At the HSE06 hybrid DFT level, Zn2YGe in P4/mmm, No. 123 (+0.8% biaxial strain in the (001) plane) (remark: without LO-TO splitting) shows a highest optical phonon frequency at Γ of 213 cm⁻¹.

According to HSE06 hybrid DFT, ScYO2 in R-3m, No. 166 (at 12 GPa) (remark: without LO-TO splitting) has a highest optical phonon frequency at Γ of 707 cm⁻¹.

According to PET-OMat-S (machine-learned potential), Au2AgCoIn2 in P-4m2 (remark: not the ground state; without LO-TO splitting) has a highest optical phonon frequency at Γ of 156 cm⁻¹.

According to r2SCAN meta-GGA, ordered Mg0.375Hg0.125Zn0.5Te in P3m1, No. 156 (remark: without LO-TO splitting) has a highest optical phonon frequency at Γ of 288 cm⁻¹.

According to r2SCAN meta-GGA, Sn2PtCdO6 in Cmmm, No. 65 (remark: without LO-TO splitting) has a highest optical phonon frequency at Γ of 727 cm⁻¹.

At the HSE06 hybrid DFT level, Zn3Hg2MgTe6 in P3m1, No. 156 (-3.6% uniaxial strain along [0001], other dimensions held) (remark: without LO-TO splitting) shows a highest optical phonon frequency at Γ of 288 cm⁻¹.

At the HSE06 hybrid DFT level, ordered ZnSe0.4Te0.6 in I-4m2, No. 119 (remark: without LO-TO splitting) shows a highest optical phonon frequency at Γ of 216 cm⁻¹.

According to HSEsol, RhTi3 in Fm-3m, No. 225 (remark: not the ground state; without LO-TO splitting) has a highest optical phonon frequency at Γ of 251 cm⁻¹.

At the HSE03 level, PdV2Si2 in Immm, No. 71 (remark: without LO-TO splitting) shows a highest optical phonon frequency at Γ of 501 cm⁻¹.

According to HSE06+D3(BJ), MoTiS2Te2 in P3m1, No. 156 (remark: without LO-TO splitting) has a highest optical phonon frequency at Γ of 435 cm⁻¹.

According to GGA-PBEsol, TaKO3 in Pm-3m, No. 221 (-1% uniaxial strain along [111]) (remark: without LO-TO splitting) has a highest optical phonon frequency at Γ of 537 cm⁻¹. Measurements on unstrained TaKO3 (Pm-3m) find a highest zone-centre phonon of 546 cm⁻¹ (single crystal, 300 K, hyper-Raman scattering).

At the PET-OMAD-S (machine-learned potential) level, ordered MgAs0.5P3.5 in P1, No. 1 (remark: without LO-TO splitting) shows a highest optical phonon frequency at Γ of 465 cm⁻¹.

According to r2SCAN meta-GGA, CdZnMg4O6 in C2/m, No. 12 (remark: without LO-TO splitting) has a highest optical phonon frequency at Γ of 627 cm⁻¹.

According to MACE-MPA-0+D3(BJ) (machine-learned potential), HfNI in P4/nmm, No. 129 (remark: without LO-TO splitting) has a highest optical phonon frequency at Γ of 619 cm⁻¹.

According to PET-OMAD-S (machine-learned potential), SrMg2SbBi in P3m1, No. 156 (remark: without LO-TO splitting) has a highest optical phonon frequency at Γ of 227 cm⁻¹.

According to SevenNet-l3i5 (machine-learned potential), Co4MoTa in F-43m, No. 216 (remark: without LO-TO splitting) has a highest optical phonon frequency at Γ of 359 cm⁻¹.

At the CHGNet 0.3.0 (machine-learned potential) level, CrTi4 in I4/m, No. 87 (+1.5% biaxial strain in the (001) plane) (remark: without LO-TO splitting) shows a highest optical phonon frequency at Γ of 198 cm⁻¹.

According to MACE-MPA-0 (machine-learned potential), BaAl2As2 in R-3m (remark: without LO-TO splitting) has a highest optical phonon frequency at Γ of 386 cm⁻¹.

According to PET-OMat-S (machine-learned potential), Rh3NiGa2 in P-3m1 (+2.25% shear strain between [0001] and [11-20]) (remark: without LO-TO splitting) has a highest optical phonon frequency at Γ of 233 cm⁻¹.

At the r²SCAN+D3(BJ) level, Tl2CaO2 in R-3m, No. 166 (remark: without LO-TO splitting) shows a highest optical phonon frequency at Γ of 459 cm⁻¹.

At the rVV10 level, ZrPt2S3Se3 in P3m1 (remark: without LO-TO splitting) shows a highest optical phonon frequency at Γ of 307 cm⁻¹.

At the r2SCAN meta-GGA level, SnHg2Zn2Te5 in R3m (remark: without LO-TO splitting) shows a highest optical phonon frequency at Γ of 173 cm⁻¹.

At the PET-OMAD-S (machine-learned potential) level, Ru5W3 in P-6m2, No. 187 (remark: without LO-TO splitting) shows a highest optical phonon frequency at Γ of 238 cm⁻¹.

According to vdW-DF-C09, Ga2HfMg in P4/mmm, No. 123 (remark: without LO-TO splitting) has a highest optical phonon frequency at Γ of 305 cm⁻¹.